First-principles data

TiMoS2Te2 (space group P-6m2), Nb_Mo center, 11.1% Nb doping by PBE+D3(BJ) => a-axis length 3.401 angstrom, lattice parameter c 12.45 angstrom, average nearest-neighbor distance at the 6-coordinate dopant site 2.750 angstrom, ΔV/V (per-atom volumes) 0.279 %
FeCoNi (space group P3m1) by EAM (force field) => stiffness matrix element C44 48.60 GPa
Cu2Ag2SO (space group Cmm2) by PBE => E_form -0.19 eV/atom
Al2InN3 (space group Cmc21) by PBE => K0 168 GPa
PdAu (space group R-3m), Ag_Au center, +0.8% (0001) biaxial strain ({111} of the parent cubic lattice), 6.25% Ag-doped by PBEsol (remark: doubtful) => electronic density of states near the Fermi level (within about 0.4 eV) 0.655 states/eV per atom
Hf3SnSe2S6, neutral Se_S center (next to 2 Hf and 1 Sn) in a sheet, supercell size: 36 atoms by r2SCAN => ionization energy 6.56 eV
Cd2SSe (space group R3m), Sb substituting for Se, 1 in 7 by PBE+D3 (remark: doubtful: the moment doesn't fit the electron count, so bands are partly filled on this k-mesh) => total magnetization of the cell 0.861 Bohr magnetons, maximum local spin moment 0.352 Bohr magnetons
YAlInN3 (space group P3m1), (11-20) surface, 9.7 Å film by PBE => conduction band minimum below the vacuum level 2.99 eV
3C-SiC (space group F-43m), (110)-oriented surface, hydrogen-terminated film, 15.5 Å thick by PBEsol => conduction band minimum below the vacuum level 3.47 eV
YRu2Si2 (space group I4/mmm), La_Y center, sublattice concentration 1/5 by WC (remark: doubtful: it includes the strain energy of another functional's geometry) => substitutional energy 0.33 eV
SnWO5 (space group Pmma) by rev-vdW-DF2 => electronic density of states near the Fermi level (within about 0.4 eV) 0.165 states/eV per atom
Si3Ge9N16 (space group P1) by PW91 => calculated bandgap energy 3.23 eV
MgZnSn2O6 (space group R3), neutral Sn_Zn center, supercell size: 40 atoms by PBE => displacement d_max of the most displaced host atom 0.214 angstrom
Tl2As2TiS6 (space group P-3), (10-10) surface, 5.7 Å film by r2SCAN => ionization energy 5.12 eV
CsI3 (space group Pnma) by r2SCAN => E_form -1.14 eV/atom; vs lab value: formation enthalpy -361 kJ/mol (orthorhombic)
kesterite-type Cu2ZnSnSe4, biaxially strained by +2.4% in the (001) plane by PBEsol => a-axis length 5.802 angstrom, lattice parameter c 10.97 angstrom; vs lab value: unstrained Cu2ZnSnSe4 (I-4): a = 5.694, c = 11.353 Å (300 K, powder XRD)
TiAl (space group P-3m1), (10-10)-oriented surface, 7.7 Å thick by WC => electronic density of states near the Fermi level (within about 0.2 eV) 1.100 states/eV per atom
HfSnS4 (space group Pc) by PBEsol => minimum interatomic distance 2.508 angstrom
CaMgF4 (space group Cmmm), Li_Mg center, sublattice concentration 1/4 by PBE => substitutional energy 5.20 eV
NbC, (110) slab, around 13 angstroms thick, outermost niobium swapped out for titanium by RPBE => work function 3.42 eV
MnCr2O4 (space group F-43m) by HSEsol => calculated widest DOS gap near the Fermi level EF 3.586 eV, calculated occupied-unoccupied gap 3.586 eV, maximum local spin moment 3.994 Bohr magnetons; vs lab value: MnCr2O4 (Fd-3m): band gap 2.5 eV (single crystal, 10 K, optical conductivity onset from reflectivity)
TaGa2Al, (100) slab, around 8 angstroms thick, outermost aluminum swapped out for indium by optB86b-vdW => work function 4.55 eV
GaAl5P6 (space group P3m1), neutral V_Al center (site 3 of 5), 36-atom simulation cell, with respect to the elemental phases by PBEsol => formation energy 5.07 eV
L12 TiPt3, (111)-oriented surface, 13.5 Å thick by PET-OMAD-S (machine-learned potential) => γ_surf 1.79 J/m^2
GaAl5N3As3 (space group P3m1), neutral N_i center, 48-atom simulation cell, with respect to the elemental phases by r2SCAN+rVV10 (remark: doubtful: it includes the strain energy of another functional's geometry) => formation energy 2.42 eV
fcc Cu, (001)-oriented surface, 8.9 Å thick by PBE (remark: doubtful: it includes the strain energy of another functional's geometry) => γ_surf 1.38 J/m^2; vs lab value: Cu (Fm-3m): mean surface energy 1.7 J/m² (approximate, solid-vapour)
Nb3VO8 (space group Immm) by LDA (remark: doubtful) => E_form -2.97 eV/atom
InAlSb2 (space group R3m), (11-20)-oriented surface, 11.4 Å thick by HSE06@PBE => calculated bandgap energy 1.11 eV
AlP (space group Pa-3), neutral V_P center, supercell size: 32 atoms by r2SCAN => mean outward displacement of first-shell atoms from the defect site -0.098 angstrom, displacement d_max of the most displaced host atom 0.523 angstrom
Mg2Ni3Ga (space group R-3m), neutral V_Mg center, supercell size: 24 atoms by PBEsol => electronic density of states near the Fermi level (within about 0.4 eV) 0.605 states/eV per atom
Pt3TeSe5 (space group Cm) by PBE+D3(BJ) => electronic density of states near the Fermi level (within about 0.4 eV) 0.294 states/eV per atom
HgIrO3 (space group Cmcm) by PBE (remark: doubtful) => electronic density of states near the Fermi level (within about 0.4 eV) 0.627 states/eV per atom